Computed values

Bi4Nb10O36TcTe in #1 by r2SCAN meta-GGA → bulk modulus 88 GPa
ScZr5Ru8Bi2 in P4/mmm by r²SCAN+rVV10 → bulk modulus 192 GPa
As8SiZr9 in #148 by r2SCAN meta-GGA → energy of formation -1.23 eV/atom
GeMgO6Y2 in #146 by r2SCAN meta-GGA → density 5.58 g/cm³, energy above competing phases 51 meV/atom, cohesive energy 6.18 eV/atom
MgNiSi (magnesium nickel silicide) in #62 by r2SCAN meta-GGA → bulk modulus 118 GPa
PdPtSi2 in P21/m by r2SCAN meta-GGA → volume 14.9 Å³/atom
As2CoFeTaTi in #31 by r2SCAN meta-GGA → volume 14.8 Å³/atom
Nb in #191 by r2SCAN meta-GGA → volume 18.6 Å³/atom; vs measured: Nb (Im-3m): volume = 18.07 Å³/atom (diffraction)
Ca3CuGa2P3S in #166 by r2SCAN meta-GGA → energy of formation -1.19 eV/atom
Mg-Ir-Al compound MgIr2Al in #225, (311) face by r2SCAN meta-GGA → surface energy 2.58 J/m2
Ba7Hf4O17 in #15, gap: HSE06, wavelength: 589, thickness: 500 by r²SCAN with spin-orbit coupling, by independent particles and with the shift to HSE06's gap → spread of the onset of absorption between polarisations with spin-orbit coupling 0.01 eV, absorption coefficient at 589 nm with spin-orbit coupling 0 per μm, limiting solar efficiency of a film 500 nm thick with spin-orbit coupling 0.0 %, electronic permittivity by independent particles with spin-orbit coupling 3.86, Abbe number with spin-orbit coupling 42.9
Pd-Au-Al compound Pd5Au4Al in #65 by DFT (PBEsol) → volume 15.4 Å³/atom
CuO4Se in #2 by r2SCAN meta-GGA → energy of formation -0.68 eV/atom; vs measured: CuO4Se (phase not stated): formation enthalpy = -0.82652 eV/atom (298 K)
normal spinel Mg2O4Ti by r2SCAN meta-GGA → net moment 0.00 μB/atom
AlGa3O16Sm4Sr4 in #2, start: r²SCAN, carriers: both by G0W0@r²SCAN, with spin-orbit coupling where it matters, at 300 K (remark: without spin-orbit coupling) → density-of-states mass of the electrons by G0W0 0.64 mₑ, density-of-states mass of the holes by G0W0 4.43 mₑ
Ti6WO3 (titanium tungsten oxide) in #194 by r2SCAN meta-GGA → energy of formation -1.71 eV/atom